Computed values

Mg2GdAg (I4/mmm), Zn substituting for Mg, 1 in 16 by PBEsol → lattice constant a 4.917 Å, lattice constant c 6.990 Å, mean distance from the doped site to its 8 nearest neighbours 2.929 Å, change in volume per atom -0.950 %
Sn6Ge7Si3 (Pm) by r2SCAN → lattice constant a 7.308 Å, lattice constant b 4.216 Å, lattice constant c 13.85 Å
intermetallic BaTiBi3 (No. 194), substitutional Rb impurity at the Ba site, 1-in-6 replacement by r2SCAN → lattice constant a 7.615 Å, lattice constant c 6.383 Å, mean distance from the doped site to its 12 nearest neighbours 3.807 Å, change in volume per atom 0.050 %
Mg4IrPdGe2 (P-6m2) by r2SCAN → lattice constant a 4.325 Å, lattice constant c 8.641 Å
intermetallic MgScPdNi (No. 216) by r2SCAN → lattice constant a 6.327 Å
zinc-blende ZnTe, substitutional Be impurity at the Zn site, 1-in-16 replacement by r2SCAN → lattice constant a 6.085 Å, mean distance from the doped site to its 4 nearest neighbours 2.488 Å, change in volume per atom -1.402 %
TaW2S5Se (P1) by r2SCAN+D3(BJ) → lattice constant a 9.125 Å, lattice constant b 9.122 Å, lattice constant c 10.23 Å
orthorhombic LaYO3 (No. 62), substitutional Ba impurity at the Y site, Ba doping level: 25% by HSE06 → lattice constant a 6.139 Å, lattice constant b 8.783 Å, lattice constant c 6.004 Å, mean distance from the doped site to its 6 nearest neighbours 2.627 Å, change in volume per atom 6.530 %
ZnGePAs (Cc) by r2SCAN → lattice constant a 7.870 Å, lattice constant b 7.863 Å, lattice constant c 6.719 Å
intermetallic La3Fe2Sn7 (No. 10), substitutional Y impurity at the La site (next to 4 Fe and 10 Sn), 1-in-6 replacement by PBEsol → lattice constant a 4.602 Å, lattice constant b 4.592 Å, lattice constant c 13.78 Å, mean distance from the doped site to its 14 nearest neighbours 3.467 Å, change in volume per atom -1.129 %
hafnium germanide Hf3Ge2 (No. 127), substitutional Au impurity at the Ge site, 1-in-12 replacement by r2SCAN → lattice constant a 7.151 Å, lattice constant c 3.695 Å, mean distance from the doped site to its 9 nearest neighbours 2.826 Å, change in volume per atom 0.779 %
C40 MoSi2, substitutional Na impurity at the Si site, 1-in-18 replacement by r2SCAN → lattice constant a 4.645 Å, lattice constant c 6.535 Å, mean distance from the doped site to its 10 nearest neighbours 2.693 Å, change in volume per atom 1.984 %
Mg8Si8SeO23 (No. 6) by HSE06 → lattice constant a 6.870 Å, lattice constant b 7.242 Å, lattice constant c 6.913 Å
Sn3AsTe2 (No. 2), substitutional Se impurity at the Te site, 1-in-12 replacement by PBEsol → lattice constant a 6.018 Å, lattice constant b 7.524 Å, lattice constant c 8.500 Å, mean distance from the doped site to its 6 nearest neighbours 3.028 Å, change in volume per atom -0.840 %
GaAl5P6 (P-4m2) by r2SCAN → lattice constant a 3.872 Å, lattice constant c 16.42 Å
potassium lutetium oxide KLuO2 (No. 166) by HSE06 → lattice constant a 3.387 Å, lattice constant c 18.57 Å, density 6.644 g/cm³, mean distance to the nearest neighbour 2.388 Å, shortest distance between two atoms 2.262 Å
InGaSSe (No. 160), substitutional Ge impurity at the Ga site (next to 1 In and 3 Se), 1-in-8 replacement by r2SCAN+D3(BJ) → lattice constant a 3.816 Å, lattice constant c 48.62 Å, mean distance from the doped site to its 4 nearest neighbours 2.579 Å, change in volume per atom 0.840 %
lithium platinum hydride Li2PtH6 (No. 225) by r2SCAN → lattice constant a 6.691 Å; vs experiment: a = 6.768 Å (295 K, powder X-ray diffraction)
In8As7Sb (No. 146) by r2SCAN → lattice constant a 10.67 Å, lattice constant c 13.03 Å
intermetallic RhPt (No. 141) by r2SCAN → lattice constant a 3.867 Å, lattice constant c 7.756 Å
strontium copper germanide SrCuGe (No. 129), substitutional Ni impurity at the Cu site, 1-in-8 replacement by r2SCAN → lattice constant a 4.359 Å, lattice constant c 7.059 Å, mean distance from the doped site to its 4 nearest neighbours 2.459 Å, change in volume per atom -0.392 %
Zr2SbP (No. 194), substitutional Hf impurity at the Zr site, 1-in-16 replacement by r2SCAN → lattice constant a 3.843 Å, lattice constant c 13.30 Å, mean distance from the doped site to its 3 nearest neighbours 2.586 Å, change in volume per atom -0.212 %
rubidium lithium vanadium chloride Rb2LiVCl6 (No. 166), substitutional Cs impurity at the Rb site (site 1 of 2), 1-in-8 replacement by r2SCAN → lattice constant a 7.065 Å, lattice constant c 35.02 Å, mean distance from the doped site to its 12 nearest neighbours 3.575 Å, change in volume per atom 0.877 %
V5Mo2, (100) film, about 9 Å thick ({332} on the underlying cubic axes) by PBEsol → lattice constant a 4.200 Å, lattice constant b 5.055 Å, mean distance to the nearest neighbour 2.483 Å, height between the outermost atoms 7.789 Å